DFT results

* rock-salt HgTe: r²SCAN mean atomic volume 28.4 Å³/atom; vs observed: HgTe (F-43m): volume 33.50 Å³/atom (diffraction)
* Mg2TiGeO6 (R3, No. 146): RPBE (remark: doubtful: it includes the strain energy of another functional's geometry) formation energy per atom -2.30 eV/atom
* NiPdSi2 (P21/m, No. 11): SCAN (remark: doubtful: it includes the strain energy of another functional's geometry) formation energy per atom -0.53 eV/atom
* A-type Gd2O3: r²SCAN highest zone-center phonon frequency of the computed cell 582.7 cm^-1, largest single-site spin moment (m_max) 6.837 μB
* SnGe6Si (R3m), +2% biaxial strain in the (11-20) plane: PBEsol mean atomic volume 24.6 Å³/atom
* ScInSi2O7 (C2, No. 5): PBEsol mean atomic volume 11.8 Å³/atom
* Se (Pbam, No. 55), under an applied pressure of 1 GPa: r²SCAN (remark: doubtful) relative enthalpy ΔH vs. the C2/m polymorph -44.79 meV/atom
* Lu3ZrP4 (Pm-3m, No. 221): PBEsol (remark: doubtful) near-Fermi-level density of states (DOS, window half-width ≈ 0.2 eV) 0.194 states/eV per atom
* ordered SnS1.25Se0.75 (Pm, No. 6), Pm ordering, 50% unlike pairs: r²SCAN+D3(BJ) hole conductivity effective mass (directional harmonic mean) 0.648 m_0
* 8H-ZnS (P63mc, No. 186), uniaxial strain ε = +4.5% along [0001]: r²SCAN static k value 8.9; vs observed: ZnS (sphalerite, F-43m): static permittivity 8.32 (single crystal, clamped (constant strain))
* AuSn2 (Pbca), +0.75% biaxial strain in the (001) plane: LDA near-Fermi-level density of states (DOS, window half-width ≈ 0.4 eV) 0.395 states/eV per atom
* ordered W0.75Mo0.25S2 (P-6m2, No. 187), under +2.4% shear between [0001] and [11-20]: HSE06@PBE computed bandgap energy 1.44 eV; vs observed: W0.75Mo0.25S2 (alloy, P63/mmc): band gap 2.27 eV (1 layer, 300 K, scanning tunnelling spectroscopy)
* Lu4GdNi19B6 (P6/mmm, No. 191): PBE+U a 4.929 Å, lattice constant c 16.98 Å
* B3 AlP: PW91 Poisson's ratio from the Hill-averaged bulk and shear moduli 0.261, theoretical Vickers hardness (Hv, empirical model) 7.144 GPa, polycrystalline P-wave velocity 7.966 km s⁻¹, transverse wave speed cT in a polycrystalline solid 4.530 km s⁻¹, Debye temperature derived from elastic moduli 544.5 K; vs observed: microindentation hardness 5.5 GPa, Debye temperature 687 K (300 K)
* cubic perovskite PbSnO3, under an applied pressure of 7.5 GPa: MACE-MPA-0 (machine-learned potential) mean atomic volume 13.4 Å³/atom; vs observed: PbSnO3 (Fd-3m) at ambient pressure: volume 15.39 Å³/atom (diffraction)
* ψ-Au3In2, (0001) biaxial strain, ε = -1%: PBE near-Fermi-level density of states (DOS, window half-width ≈ 0.2 eV) 0.299 states/eV per atom, mean in-plane normal stress in the tension-positive convention -1.406 GPa
* Mn2CoNiGe2 (P-6m2, No. 187): PBEsol mean atomic volume 11.9 Å³/atom
* SnSc2Te4, two-dimensional (2D) nanosheet: r²SCAN E_vac − E_VBM 5.09 eV
* ordered InTe0.5Se0.5 (Cm, No. 8), Cm ordering, 48% unlike pairs: PBE+D3(BJ) formation energy per atom -0.36 eV/atom
* ordered Sc0.75In0.25N (Pmmm, No. 47), under +3% shear between [100] and [010]: PET-MAD-S 1.6+D3(BJ) (machine-learned potential) strain energy 4.986 meV/atom, τ_shear 4.665 GPa
* HfMoS4 (Pm, No. 6), +2% equibiaxial strain in (001), other strain components zero: PBE computed bandgap energy 0.00 eV
* ordered In0.75Ga0.25N (Cm, No. 8), (100) biaxial strain, ε = -1.2%: SevenNet-l3i5+D3(BJ) (machine-learned potential) strain energy 3.595 meV/atom, mean in-plane normal stress in the tension-positive convention -3.338 GPa
* ordered Cd0.5Zn0.5Sn2O5 (Amm2, No. 38), (010) biaxial strain, ε = -1%: LDA strain energy 2.082 meV/atom, mean in-plane normal stress in the tension-positive convention -2.540 GPa
* CrB-type ThIr: PET-OMat-S (machine-learned potential) mean atomic volume 23.7 Å³/atom